DFT results

According to DFT-r2SCAN, TiSnS4 in Imma ((001) plane strained biaxially by -1.5%) (remark: doubtful: the gap is so narrow that the bands may be crossed or inverted) has a calculated band gap of 0.14 eV.
In experiments on CaAl2 (Fd-3m) at ambient pressure, the melting point is 1353 K. At the DFT-PBEsol level, cubic Laves phase CaAl2 (at 0.5 GPa) shows a density of states within about 0.2 eV of the Fermi level of 0.470 states/eV per atom and a melting point of 1478 K.
At the DFT-PBE level, HfTiTaNbN4 in P2/m shows a density of states within about 0.2 eV of the Fermi level of 0.382 states/eV per atom.
According to DFT-PBE, GeSn2 in I-4m2 has a volume of 32.3 Å³ per atom.
At the DFT-PBEsol level, ScInAl2S6 in R3 shows a volume of 19.1 Å³ per atom.
According to DFT-r2SCAN, HfSn2GeO8 in Cmm2 (uniaxial strain ε = -1.5% along [100]) has an electron effective mass of 0.31 electron masses.
At the DFT-PBE level, Ba2ZrTiO6 in Fm-3m shows a lattice constant a of 8.242 Å, a density of 6.048 g/cm³, a mean distance to the nearest neighbour of 2.197 Å, a shortest distance from O to its first shell of neighbours of 2.003 Å and a longest distance from O to its first shell of neighbours of 2.118 Å.
At the PET-OMAD-S (machine-learned potential) level, In2Ga3Sb3N8 in Pm shows a shear modulus (Hill average) of 29.46 GPa, a Young's modulus (Hill average) of 80.51 GPa, a Poisson's ratio (Hill average) of 0.366, a longitudinal speed of sound in a polycrystal of 4.672 km/s, a transverse speed of sound in a polycrystal of 2.145 km/s and an elastic Debye temperature of 292.8 K.
At the PET-OMAD-S+D3(BJ) (machine-learned potential) level, ordered In0.75Ga0.25S in Cm shows a volume of 23.4 Å³ per atom.
According to DFT-r2SCAN, Sr2ZrSnO6 in P4/mmm (at 8 GPa) has a calculated smallest direct gap of 4.212 eV.
According to DFT-r2SCAN, Ba4RuCoO8 in Cmmm has a largest spin moment on one atom of 2.040 μB.
Experimentally, ZnGeN2 (Pna21) at ambient pressure has a volume of 11.40 Å³/atom (diffraction). At the DFT-r2SCAN level, ZnGeN2 in Ima2 (at 20 GPa) shows a volume of 10.0 Å³ per atom.
According to MACE-MPA-0 (machine-learned potential), La2Sc2SnSi in I4mm ((001) plane strained biaxially by +1%) has an energy relative to the unstrained cell of 1.710 meV/atom and a mean in-plane stress, positive in tension of 0.990 GPa.
According to DFT (LDA), SnSb2O6 in R3 (R3 configuration, 45% heteroatomic pairs) (remark: doubtful: it includes the strain energy of another functional's geometry) has a formation energy of -1.60 eV per atom.
According to DFT-PBE, W2TeS6O3 in Cmmm has a density of states within about 0.4 eV of the Fermi level of 0.512 states/eV per atom.
According to rev-vdW-DF2, tetragonal perovskite PbTiO3 (remark: doubtful) has a calculated smallest direct gap of 2.224 eV.
At the PET-OMat-S (machine-learned potential) level, PbGeSi4N8 in Pm shows a volume of 12.1 Å³ per atom.
According to WC, CoPtCu2 in Pmmm (cell parameters taken from CoPtNi2) has a density of states within about 0.2 eV of the Fermi level of 1.082 states/eV per atom, a mean Fermi velocity of 2.650 10⁵ m/s, a spin polarisation near the Fermi level of -68.85 % and a largest spin moment on one atom of 1.698 μB.
At the DFT-r2SCAN level, AlB5P6 in Amm2 (at 2 GPa) shows a calculated band gap of 0.00 eV.
According to DFT-PBE, B2 NiMn has a density of states within about 0.2 eV of the Fermi level of 0.759 states/eV per atom, a mean Fermi velocity of 3.263 10⁵ m/s, a spin polarisation near the Fermi level of -63.28 %, a largest spin moment on one atom of 3.523 μB, a Drude plasma energy (mean over directions) of 5.411 eV and a resistivity times mean free path, ρλ (mean over directions) of 8.160 10⁻¹⁶ Ω m².
According to rSCAN, Ga2Al2N3P in Pm (remark: doubtful: it includes the strain energy of another functional's geometry) has a formation energy of -0.83 eV per atom.
At the HSE06@PBE level, ordered Mg0.75Zn0.25Se in P4/mmm shows a calculated band gap of 1.16 eV.
Experimentally, unstrained InP (F-43m) has a volume of 25.03 Å³/atom (diffraction). At the Vashishta (force field) level, wurtzite InP (uniaxial strain ε = +0.8% along [1-100]) shows a volume of 25.9 Å³ per atom.
Measurements on ZnPtF6 (R-3) find a volume of 12.37 Å³/atom (diffraction). At the PW91 level, ZnPtF6 in R-3 shows a volume of 13.3 Å³ per atom.